Calculated properties

crystal	symmetry	case	theory	remark	result	observed
B27 iron monoboride	-	-	DFT-PBE	-	DOS within ~0.2 eV of E_F 0.784 states/eV per atom; spin polarization P close to the Fermi level -75.11 %; largest on-site spin moment 1.196 Bohr magnetons	ordered moment = 1.1 μB (for Fe, 4 K, magnetisation)
orthorhombic La1 Mn1 Si2	#63	(001) face, d_slab = 6.0 Å	DFT-PBE	-	DOS within ~0.2 eV of E_F 0.517 states/eV per atom; spin polarization P close to the Fermi level -31.92 %; largest on-site spin moment 2.987 Bohr magnetons	-
hexagonal Mo1 N2 Zr1	#187	(11-20) face, d_slab = 7.4 Å	DFT (LDA)	-	DOS within ~0.2 eV of E_F 0.716 states/eV per atom	-
hexagonal Hf1 N2 Zr1	#187	(11-20) face, d_slab = 9.4 Å	vdW-DF-cx	-	DOS within ~0.2 eV of E_F 0.497 states/eV per atom	-
Ir2 Ni1	-	(0001)-oriented film, roughly 13 Å in thickness, a {111} face of the cubic parent, outermost iridium substituted with rhodium	DFT-PBE	-	DOS within ~0.2 eV of E_F 1.452 states/eV per atom; spin polarization P close to the Fermi level -21.80 %; largest on-site spin moment 0.633 Bohr magnetons	-
orthorhombic Ge4 Sc1 Ta1	#22	(110) face, d_slab = 4.4 Å	WC	-	DOS within ~0.2 eV of E_F 0.600 states/eV per atom	-
tetragonal Ni1 Ru1	#123	(110) face, d_slab = 9.1 Å	DFT-r2SCAN	-	DOS within ~0.2 eV of E_F 1.406 states/eV per atom	-
hexagonal Mn3 Sn1	#194	-	DFT-r2SCAN	-	DOS within ~0.2 eV of E_F 0.753 states/eV per atom; spin polarization P close to the Fermi level -37.67 %; largest on-site spin moment 3.105 Bohr magnetons	ordered moment = 2.54 μB (single crystal, for Mn, single-crystal neutron diffraction at 300 K)
orthorhombic Ge1 Pt2 Si1	#51	(100) face, d_slab = 7.4 Å	optB88-vdW	-	DOS within ~0.2 eV of E_F 0.270 states/eV per atom	-
tetragonal N3 Nb1 Ti2	#139	(001) face, d_slab = 12.8 Å	rVV10	-	DOS within ~0.2 eV of E_F 0.488 states/eV per atom	-
orthorhombic Co1 Si1 V1	#62	(010) face, d_slab = 8.8 Å	DFT-PBE	-	DOS within ~0.2 eV of E_F 1.199 states/eV per atom	-
Zr2CN	R-3m	(11-20) surface, 8.2 Å film	DFT-r2SCAN	-	DOS within ~0.2 eV of E_F 0.241 states/eV per atom	-
orthorhombic Mo3 N2 Ti1	#44	(100) face, d_slab = 4.2 Å	DFT-PBE	doubtful	DOS within ~0.2 eV of E_F 0.572 states/eV per atom	-
hexagonal close-packed palladium	-	(10-10) face, d_slab = 14.1 Å	DFT-PBEsol	-	DOS within ~0.2 eV of E_F 2.216 states/eV per atom	-
hexagonal indium metal	#194	-	DFT (LDA)	doubtful	DOS within ~0.2 eV of E_F 0.440 states/eV per atom; average v_F 10.61 10⁵ m/s	-
tetragonal P1 Pb1 S1 Y1	#123	(110) face, d_slab = 11.6 Å	DFT-PBEsol	doubtful	DOS within ~0.2 eV of E_F 0.073 states/eV per atom	-